Computed values

CdCl2-type cobalt dichloride, two-dimensional structure, number of layers: 2 | HSE06 | electron affinity 4.05 eV
ZrNbN2 in P-6m2, neutral Nb vacancy, 36-atom cell, from the pure elements | PET-OMat-S (machine-learned potential) | formation energy 2.62 eV
Ti4C3N in R-3m, No. 166 | PBEsol | lattice constant a 3.022 Å | lattice constant c 29.57 Å
PbSiGe2 in Pmm2, No. 25, P substitutional on Si, P doping level: 25% | optB86b-vdW | density of states within about 0.4 eV of the Fermi level 0.187 states/eV per atom
InAl2P3 in I-4m2, Cd substituting for In, 1 in 5 | PBE+D3(BJ) (remark: doubtful) | net spin moment of the cell 0.034 μB | largest spin moment on one atom 0.002 μB
Pd2PtNi3Ge2Si in Pm | PET-OMat-S (machine-learned potential) | volume 13.7 Å³ per atom
Pt7Au in Fm-3m, No. 225 | EAM (force field) | energy of mixing from Pt and Au in the Fm-3m structure 92.43 meV/atom | Poisson's ratio (Hill average) 0.408 | longitudinal speed of sound in a polycrystal 3.984 km/s | transverse speed of sound in a polycrystal 1.572 km/s | elastic Debye temperature 213.7 K
TaVH in Cm, Nb substituting for Ta (3-fold site), 12.5% Nb | PBEsol | density of states within about 0.4 eV of the Fermi level 0.615 states/eV per atom
Al3PAs2 in Cm | PET-OMAD-S (machine-learned potential) | bulk modulus 72 GPa
TiO2 (titania) in P3121, No. 152 | PBEsol | volume 19.4 Å³ per atom [observed: TiO2 (P42/mnm): volume 10.38 Å³/atom (diffraction)]
CoNi2Al3(010) surface in Cmmm, No. 65, 6.1 Å slab | PBE | density of states within about 0.2 eV of the Fermi level 0.498 states/eV per atom | largest spin moment on one atom 0.000 μB
In3P2As in I4/mmm, No. 139, Zn substitutional on In (next to 1 As and 5 P), 1 out of 15 | optB88-vdW | density of states within about 0.4 eV of the Fermi level 0.478 states/eV per atom